First-principles data

According to vdW-DF2, NaO2Cl (Cmcm) has a K0 of 22 GPa.
According to BLYP, V3Ir2 (P4/mmm) has an average volume per atom of 14.4 Å³ per atom.
According to rVV10, C2N2Te4 (P21/c) has a CBM effective mass of 0.96 mₑ.
At the r²SCAN level, C4H12I4N2 (P-1) (at 1.5 GPa) shows an average volume per atom of 13.6 Å³ per atom. In experiments on C4H12I4N2 (P-1) at ambient pressure, the volume is 14.31 Å³/atom (85 K, diffraction).